Task: estimate the r2SCAN+SOC result for Rh3Ni3Ru2Al8 in P4/mmm (+0.5% biaxial strain in the (001) plane).
Answer: volume 12.8 Å³/atom

Task: estimate the mBEEF result for TaNiCo4 in F-43m (remark: doubtful).
Answer: volume 11.7 Å³/atom

Task: estimate the DFT (PBEsol) result for In2AlGaP2As2 in #3.
Answer: volume 24.0 Å³/atom

Q: What does r2SCAN meta-GGA give for YPo in #225?
A: The volume is 31.8 Å³/atom.
When it is measured, the volume is 30.53 Å³/atom (diffraction).

Task: estimate the BEEF-vdW result for OsPt4Ni3 in #139 (remark: doubtful).
Answer: volume 14.0 Å³/atom

Q: What does DFT (PBEsol) give for AgAlS2 in P3m1?
A: The volume is 17.9 Å³/atom.
When it is measured, the volume is 18.14 Å³/atom (diffraction).

Q: What does HSE06+D3 give for Bi3InS6 in #160 (at a pressure of 0.5 GPa)?
A: The volume is 24.9 Å³/atom.

Q: What does SevenNet-0 (machine-learned potential) give for Cs2ScAlC4O12 in #2?
A: The volume is 14.8 Å³/atom.

Task: estimate the HSE06 hybrid DFT result for Mg6FeS6O2 in I4/mmm.
Answer: volume 16.5 Å³/atom

Q: What does MS2 give for MgO in Fm-3m?
A: The volume is 9.3 Å³/atom.
Experimentally, MgO (Fm-3m) has a volume of 9.33 Å³/atom (diffraction).

Task: estimate the r2SCAN meta-GGA result for W2CoNiAl4 in #99.
Answer: volume 13.4 Å³/atom

Q: What does r2SCAN meta-GGA give for Na2ScTiO4 in #10?
A: The volume is 11.2 Å³/atom.

Q: What does r2SCAN meta-GGA give for Na2Hg2GeSn in #187?
A: The volume is 23.7 Å³/atom.

Q: What does r2SCAN+D3(BJ) give for C14H4S12 in #2 (+3% strain applied along the [010] axis) (remark: doubtful: the cells may differ in a second way, such as a distortion that only some of them made, so their differences needn't come from the stated change)?
A: The volume is 15.4 Å³/atom.
In the lab, unstrained C14H4S12 (P-1) shows a volume of 15.67 Å³/atom (292 K, diffraction).

Task: estimate the r2SCAN meta-GGA result for Tl6AlGaPtO8 in #216.
Answer: volume 16.0 Å³/atom

Q: What does DFT (PBEsol) give for In3AlP3As in #156?
A: The volume is 24.7 Å³/atom.

Task: estimate the PET-OMAD-S+D3(BJ) (machine-learned potential) result for In5P2AsSb2 in #119.
Answer: volume 28.5 Å³/atom

Q: What does DFT (PBEsol) give for Ba2Mo2NO5 in #123?
A: The volume is 12.9 Å³/atom.

Q: What does r2SCAN+rVV10 give for MnVO4 in #26?
A: The volume is 10.3 Å³/atom.

Q: What does DFT (PBEsol) give for Ag2HfTeO6 in Fm-3m?
A: The volume is 12.4 Å³/atom.

Q: What does SG4 give for Ag6PO5Br in #216?
A: The volume is 16.0 Å³/atom.

Q: What does HSE06 hybrid DFT give for BaBe2ZnB2O6F2 in P-3 (at 4 GPa)?
A: The volume is 9.7 Å³/atom.

Task: estimate the r2SCAN meta-GGA result for Ga8N4P2SbAs in #8.
Answer: volume 16.7 Å³/atom

Q: What does r2SCAN meta-GGA give for CsPdO6Cl in #149?
A: The volume is 15.4 Å³/atom.

Q: What does DFT-LDA give for SrTaNiAs2 in #119?
A: The volume is 19.4 Å³/atom.

Task: estimate the Stillinger-Weber (force field) result for 9R-ZnS in R3m.
Answer: volume 19.7 Å³/atom
As measured, ZnS (16-layer polytype, P63mc) has a volume of 19.78 Å³/atom (diffraction).

Q: What does DFT (PBEsol) give for Y3Cu2Pd2Ga4 in #8 (under biaxial strain of +1.5% in the (001) plane)?
A: The volume is 18.2 Å³/atom.

Task: estimate the PET-MAD-S 1.6 (machine-learned potential) result for MgZrRuRh in #216.
Answer: volume 16.0 Å³/atom

Task: estimate the r2SCAN+D3(BJ) result for 3R-TaS2 (+0.5% strain applied along the [1-100] axis).
Answer: volume 19.5 Å³/atom
Experiment gives unstrained TaS2 (Fmm2) a volume of 35.06 Å³/atom (diffraction).

Q: What does PET-MAD-S 1.6 (machine-learned potential) give for RbLi3S2 in #12?
A: The volume is 20.8 Å³/atom.

Task: estimate the DFT (PBEsol) result for Ag2CdSnSe4 in Aem2.
Answer: volume 27.4 Å³/atom

Task: estimate the r2SCAN-L result for Pt5AlGe in #123.
Answer: volume 15.9 Å³/atom